First-principles data

| Formula | Symmetry | Case | Theory | Remark | Highest phonon wavenumber at q = 0 (without LO–TO splitting) [cm-1] | experiment |
|---|---|---|---|---|---|---|
| monoclinic arsenic tritelluride | - | - | LDA | without LO-TO splitting | 194 | highest zone-centre phonon 200 cm⁻¹ (alpha, monoclinic, powder, 300 K, Raman spectroscopy) |
| Zn2SSe | P-4m2 | - | GGA-PBE | without LO-TO splitting | 270 | - |
| ordered Sn$_{0.5}$Ge$_{0.5}$O$_{2}$ | Cmmm | +5.4% shear strain between [001] and [010] | GGA-PBEsol | without LO-TO splitting | 775 | - |
| TiNbAl6 | C2/m | - | PET-OMat-S (machine-learned potential) | without LO-TO splitting | 342 | - |